Q: What does LDA give for BeMg3Se4 (I-42m)?
A: The mh* (harmonic average over directions) is 0.429 m₀.

Task: estimate the HSE result for MgAg2SiTe4 (I-42m) (-2% biaxial strain in the (100) plane).
Answer: lowest zone-centre optic mode frequency (negative when imaginary) 34.02 cm^-1

Task: estimate the rVV10 result for Ir3PtGe4 (P4/mmm).
Answer: density of states within about 0.2 eV of the Fermi energy 0.668 states/eV per atom

Task: estimate the TM result for Mn2GeSe4 (Cmmm) (remark: not the ground state).
Answer: density of states within about 0.2 eV of the Fermi energy 0.305 states/eV per atom and maximum site-projected spin moment 4.122 μ_B

Task: estimate the HSE result for SrMgTl2 (Fm-3m).
Answer: E_form -0.3 eV atom⁻¹

Q: What does r²SCAN give for Lu2SiO5 (lutetium oxyorthosilicate) (I4_1/amd) (remark: without LO-TO splitting)?
A: The highest-frequency Γ mode without LO–TO splitting is 932 cm^-1.

Task: estimate the SevenNet-0 (machine-learned potential) result for K3RbCdAs2 (R3m).
Answer: lowest zone-centre optic mode frequency (negative when imaginary) 37.42 cm^-1

Task: estimate the GGA-PBEsol result for MgZn5Se6 (Pmm2).
Answer: mh* (harmonic average over directions) 0.258 m₀, G_Hill 25.43 GPa, VRH Young's modulus 67.07 GPa, Poisson's ratio νH in the Hill approximation 0.319 and isotropic aggregate VP 4.382 km s⁻¹

Q: What does MACE-MPA-0 (machine-learned potential) give for Y2RuSi (P4/mmm)?
A: The bulk modulus B0 is 90 GPa.

Q: What does r²SCAN give for β-hafnium molybdate (-1% biaxial strain in the (001) plane)?
A: The cell volume per atom is 13 A^3/atom.

Task: estimate the r²SCAN result for In2PSb (Cm).
Answer: E_form -0.3 eV atom⁻¹

Task: estimate the GGA-PBEsol result for FeBiO4 (Cmmm).
Answer: density of states within about 0.4 eV of the Fermi energy 0.453 states/eV per atom, near-EF spin polarization -42.20 % and maximum site-projected spin moment 2.186 μ_B

Task: estimate the LDA result for Hf4AuGeC2 (P-6m2) (remark: doubtful: the average over energy may be far from the value at the Fermi level itself, and can even change the other way).
Answer: density of states within about 0.2 eV of the Fermi energy 0.451 states/eV per atom

Q: What does rev-vdW-DF2 give for CsK2Na2H5 (C2/m) (remark: doubtful: it includes the strain energy of another functional's geometry)?
A: The E_form is -0.2 eV atom⁻¹.

Q: What does LDA give for HfMoSe3Te (P3m1) (remark: doubtful: it includes the strain energy of another functional's geometry)?
A: The E_form is -0.8 eV atom⁻¹.

Q: What does MACE-MPA-0+D3(BJ) (machine-learned potential) give for Sc3AsS2Se4 (Cm) (+0.75% uniaxial strain along [010])?
A: The ΔE vs. the undeformed cell is 0.360 meV atom⁻¹ and the uniaxial stress (tension positive) is 0.702 GPa.

Q: What does LDA give for K2HfTeO6 (Fm-3m) (remark: doubtful: it includes the strain energy of another functional's geometry)?
A: The E_form is -2.5 eV atom⁻¹.

Q: What does HSEsol give for Y3Bi5O4 (C2)?
A: The calculated band gap is 0.0 eV.

Task: estimate the r²SCAN result for Mg2Hg4STe5 (P3m1).
Answer: density 6.347 g/cc, mean nearest-neighbor separation 2.739 Å, a-axis length 4.554 Å, lattice parameter c 22.16 Å and avg. NN distance at the Mg site (4 neighbors) 2.748 Å

Q: What does r²SCAN give for Al3InP2Sb2 (Cm) (remark: doubtful)?
A: The mh* (harmonic average over directions) is 0.365 m₀.

Q: What does optPBE-vdW give for BaPtAuGe2 (I-4m2)?
A: The cell volume per atom is 23 A^3/atom.

Task: estimate the GGA-PBEsol result for Ir2AgZn3 (Cmmm).
Answer: density of states within about 0.2 eV of the Fermi energy 0.201 states/eV per atom, G_Hill 72.38 GPa, VRH Young's modulus 192.8 GPa, Poisson's ratio νH in the Hill approximation 0.332, isotropic aggregate VP 4.568 km s⁻¹ and transverse elastic wave velocity in the polycrystal 2.292 km s⁻¹

Experiment gives unstrained SiP (Cmc21) a volume of 20.64 Å³/atom (293 K, diffraction).
Q: What does HSE06+D3(BJ) give for SiP (C2/m) (+3% uniaxial strain along [010])?
A: The cell volume per atom is 19 A^3/atom.

Task: estimate the HSE12 result for cotunnite-type CaH2 (Pnma).
Answer: calculated smallest valence-to-conduction band gap at the same k-point 5.287 eV

Task: estimate the PET-OMat-S (machine-learned potential) result for ZrTiPd2Si2 (P-4m2).
Answer: frequency of the highest optical mode at Γ in the computed cell 323.2 cm^-1

Q: What does LDA give for TlBr2I (C2/m)?
A: The effective mass of electrons is 0.40 m₀.

Q: What does SevenNet-0 (machine-learned potential) give for Mg4Mn4SiGe3 (I4mm)?
A: The cell volume per atom is 16 A^3/atom.

Task: estimate the LDA result for In2SnPb (I-4m2) (-2% uniaxial strain along [010]).
Answer: density of states within about 0.2 eV of the Fermi energy 0.508 states/eV per atom, ΔE vs. the undeformed cell 0.543 meV atom⁻¹ and uniaxial stress (tension positive) -0.474 GPa

Task: estimate the r²SCAN result for CoIr3Sb4Se4 (R3).
Answer: calculated band gap 1.0 eV

Q: What does r²SCAN give for La2Au2SbP (P3m1)?
A: The density is 9.142 g/cc, the mean nearest-neighbor separation is 2.803 Å, the a-axis length is 4.429 Å, the lattice parameter c is 8.815 Å and the avg. NN distance at the Au site (3 neighbors) is 2.638 Å.

Task: estimate the mBEEF result for CsRbLi2Zn2S4 (C2).
Answer: mh* (harmonic average over directions) 0.788 m₀ and alloy formation enthalpy from the C2/c parent compounds RbLiZnS2 and CsLiZnS2 3.186 meV atom⁻¹

Task: estimate the GGA-PBEsol result for ZrV4Mo3 (P4/mmm).
Answer: cell volume per atom 15 A^3/atom